Formula & Symmetry & Case & Method & Remark & Result & experiment \\
\hline
CoLiC$_2$O$_6$ & No. 148 & - & DFT-r2SCAN & - & directional harmonic mean hole mass ⟨1/m$_h$*⟩⁻¹ 3.371 m_e; Hill shear modulus 65.19 GPa; isotropic Young's modulus in the Voigt–Reuss–Hill (VRH) scheme 159.2 GPa; elastic tensor component C$_{11}$ 287.6 GPa; elastic tensor component C$_{12}$ 46.50 GPa & - \\
TaSe$_5$ & No. 63 & (100)-plane biaxial strain: +1%, cell clamped out of plane & HSE06+D3(BJ) & - & N(E) within ~0.4 eV of E$_F$ 0.249 states/eV per atom; elastic strain energy 1.249 meV atom⁻¹; average in-plane normal stress (+ tensile, − compressive) 0.824 GPa & - \\
Li$_3$PO$_4$ & No. 62 & +2% (010) biaxial strain & DFT-HSE06 & - & theoretical direct gap E$_g$,dir 7.692 eV & unstrained Li3PO4 (Pnma): optical gap 8.37 eV (single crystal, 78 K, optical absorption edge at K = 100 cm-1) \\
La$_4$Sr$_4$Ba & No. 139 & - & PBEsol+D3 & - & N(E) within ~0.2 eV of E$_F$ 1.658 states/eV per atom & - \\
InAg$_2$AsS$_4$ & No. 82 & - & mTASK & - & effective mass of electrons 0.67 m_e & - \\
GaCr$_6$P & No. 200 & - & SevenNet-l3i5 (machine-learned potential) & without LO-TO splitting & highest Γ-point phonon frequency 339 cm⁻¹ & - \\
Cu$_2$Co$_5$Ru & No. 187 & - & MACE-MPA-0 (machine-learned potential) & - & ΔE$_f$ 0.1 eV/atom & - \\
C6H9BrN2S2 & C2/c & - & r²SCAN+D3(BJ) & - & ΔE$_f$ -0.1 eV/atom & - \\
ZnPbTe$_2$ & No. 160 & -1% (0001) biaxial strain & DFT (LDA) & without LO-TO splitting & highest Γ-point phonon frequency 212 cm⁻¹ & - \\
Fe3GaCd2 & P4/mmm & - & DFT-r2SCAN & - & N(E) within ~0.2 eV of E$_F$ 0.460 states/eV per atom; DOS spin polarization near E$_F$ -43.29 %; highest spin magnetic moment among all atomic sites 3.011 μB; orbital moment m$_{orb}$ of the most strongly magnetic element 0.052 μB & - \\
HfSnPtTe6 & P3m1 & - & DFT (LDA) & - & N(E) within ~0.2 eV of E$_F$ 0.366 states/eV per atom & - \\
Ti$_3$Nb$_2$ZrGe$_2$Si & No. 38 & - & r²SCAN-L & doubtful: it includes the strain energy of another functional's geometry & ΔE$_f$ -0.7 eV/atom & - \\
CdSr$_2$SeO$_6$ & No. 225 & - & r²SCANh & - & theoretical direct gap E$_g$,dir 1.993 eV & - \\
InZnCe & No. 194 & +1.5% (11-20) biaxial strain & DFT-PBEsol & - & DOS spin polarization near E$_F$ 58.38 %; highest spin magnetic moment among all atomic sites 0.704 μB; elastic strain energy 3.598 meV atom⁻¹; average in-plane normal stress (+ tensile, − compressive) 1.599 GPa & - \\
ordered Hg$_{0.4}$Cd$_{0.6}$S$_{0.2}$Se$_{0.8}$ & No. 160 & - & DFT-HSE06 & - & ΔE$_f$ -0.6 eV/atom & - \\
Cu3Au-type Pt$_3$Hf & - & - & DFT-HSE06 & - & VRH Poisson's ratio 0.286; speed of sound (longitudinal, polycrystalline) 4.597 km/s; shear sound speed (polycrystalline) 2.515 km/s; Debye temperature from elastic constants 331.2 K & - \\
InAl6BN8 & P3m1 & - & PET-OMat-S (machine-learned potential) & - & ΔE$_f$ -1.1 eV/atom & - \\
CuZn$_2$Gd$_2$ & No. 12 & - & DFT-r2SCAN & doubtful: it relaxed to a cell whose proportions differ from the given one's by over 8% & net magnetic moment μ 3.3 μB per atom & - \\
Al$_2$AgLiSe$_4$ & No. 82 & - & DFT-HSE06 & - & theoretical band gap E$_g$ 3.1 eV & - \\
GaCo$_4$Y$_4$ & No. 12 & - & SevenNet-0 (machine-learned potential) & - & Hill shear modulus 14.00 GPa; isotropic Young's modulus in the Voigt–Reuss–Hill (VRH) scheme 39.61 GPa; VRH Poisson's ratio 0.414; speed of sound (longitudinal, polycrystalline) 3.887 km/s; shear sound speed (polycrystalline) 1.486 km/s; Debye temperature from elastic constants 187.3 K & - \\
GaIn$_5$NAs$_5$ & No. 8 & pressure: 6 GPa & DFT-PBEsol & - & N(E) within ~0.4 eV of E$_F$ 0.113 states/eV per atom & - \\
Mn3Pt4Cu & P4/mmm & - & DFT-r2SCAN & not the ground state; doubtful: it relaxed to a cell whose proportions differ from the given one's by over 8% & net magnetic moment μ 1.7 μB per atom & - \\
IrCs$_2$F$_6$ & No. 225 & - & mBEEF & - & N(E) within ~0.2 eV of E$_F$ 0.914 states/eV per atom; DOS spin polarization near E$_F$ -99.98 %; highest spin magnetic moment among all atomic sites 0.719 μB & - \\
PbMn2Cl6 & P-31m & -1% uniaxial strain along [0001] & DFT-r2SCAN & doubtful & effective mass of electrons 1.27 m_e & - \\